DFT results

Calculations on ordered WGe0.5Si0.5 (No. 187) with r2SCAN yield a mean density of states in a window of roughly ±0.2 eV centred on EF of 0.303 states/eV per atom, an average band velocity magnitude at EF of 4.687 10⁵ m/s, a Hill-averaged shear modulus GH of 117.7 GPa, a Young's modulus (Voigt–Reuss–Hill average) of 299.8 GPa, a stiffness matrix element C11 of 295.9 GPa and a stiffness matrix element C12 of 137.4 GPa.

Calculations on V (No. 229) (-1% biaxial strain in the (001) plane) with PBE yield a mean density of states in a window of roughly ±0.2 eV centred on EF of 1.780 states/eV per atom, an average band velocity magnitude at EF of 3.916 10⁵ m/s, a polarization-averaged intraband plasma energy of 8.117 eV, an in-plane Drude plasma frequency of 8.159 eV, an unscreened plasma frequency along c of 8.033 eV and a ρ0λ averaged over transport directions of 3.467 10⁻¹⁶ Ω m². Experiment gives unstrained V (Im-3m) a plasma energy of 5.29 eV (from infrared Drude fit, optical) and a plasma energy of 5.16 eV (Drude fit by eye to infrared optical constants).

With WC+SOC, we obtain for hcp Hf a mean density of states in a window of roughly ±0.2 eV centred on EF of 0.854 states/eV per atom and an average band velocity magnitude at EF of 3.300 10⁵ m/s.

Calculations on Al2 Si2 Sr1 (No. 164) with LDA yield a mean density of states in a window of roughly ±0.2 eV centred on EF of 0.152 states/eV per atom.

With PBE, we obtain for Ti2AlC MAX phase (No. 194) (-2% biaxial strain in the (0001) plane) a mean density of states in a window of roughly ±0.2 eV centred on EF of 0.369 states/eV per atom.

With r2SCAN, we obtain for NaCl-type GaTe a mean density of states in a window of roughly ±0.2 eV centred on EF of 0.387 states/eV per atom, an average band velocity magnitude at EF of 11.58 10⁵ m/s, a polarization-averaged intraband plasma energy of 7.634 eV and a ρ0λ averaged over transport directions of 10.46 10⁻¹⁶ Ω m².

Calculations on Al1 Na1 Si1 (No. 129) with r2SCAN+rVV10 yield a mean density of states in a window of roughly ±0.2 eV centred on EF of 0.103 states/eV per atom.

With r2SCAN, we obtain for As1 Nb1 Si1 (No. 129) a mean density of states in a window of roughly ±0.2 eV centred on EF of 0.184 states/eV per atom, a polarization-averaged intraband plasma energy of 2.143 eV, an in-plane Drude plasma frequency of 2.206 eV, an unscreened plasma frequency along c of 2.010 eV, a ρ0λ averaged over transport directions of 50.70 10⁻¹⁶ Ω m² and an ab-plane ρ × λ of 46.91 10⁻¹⁶ Ω m².

With PBEsol, we obtain for L12 LuAl3 (Pm-3m) a mean density of states in a window of roughly ±0.2 eV centred on EF of 0.317 states/eV per atom, a Hill-averaged shear modulus GH of 70.21 GPa, a Young's modulus (Voigt–Reuss–Hill average) of 165.8 GPa, a stiffness matrix element C11 of 175.4 GPa, a stiffness matrix element C12 of 42.09 GPa and a stiffness matrix element C44 of 72.70 GPa.

Calculations on Al (I41/amd) with PW91 yield a mean density of states in a window of roughly ±0.2 eV centred on EF of 0.502 states/eV per atom and an average band velocity magnitude at EF of 13.60 10⁵ m/s.

Calculations on TiAgIn2 (P3m1) with PBE yield a mean density of states in a window of roughly ±0.2 eV centred on EF of 0.753 states/eV per atom and an average band velocity magnitude at EF of 2.647 10⁵ m/s.

With PBEsol, we obtain for Cu (No. 225) (-2.25% biaxial strain in the (001) plane, other dimensions held) a mean density of states in a window of roughly ±0.2 eV centred on EF of 0.290 states/eV per atom, an average band velocity magnitude at EF of 11.01 10⁵ m/s, a polarization-averaged intraband plasma energy of 9.308 eV, an in-plane Drude plasma frequency of 9.302 eV, an unscreened plasma frequency along c of 9.319 eV and a ρ0λ averaged over transport directions of 6.299 10⁻¹⁶ Ω m². Measurements on unstrained Cu (Fm-3m) find a plasma energy of 9.3 eV (bulk, Drude parameter) and a plasma energy of 9.3 eV (bulk).